{"formula": "GaSiTe3", "sg": "#162", "case": "start: HSE06", "xc": "G0W0 from HSE06", "min. Eg^dir (G0W0, HSE06 start) [eV]": 0.85, "excess of the smallest direct quasiparticle bandgap over the fundamental one in one-shot GW from HSE06 [eV]": 0.31}
{"formula": "Sr5Mo2N7", "sg": "#2", "xc": "r2SCAN+rVV10", "mean atomic volume [Å^3/atom]": 17.6, "experiment": "volume = 17.53 Å³/atom (diffraction)"}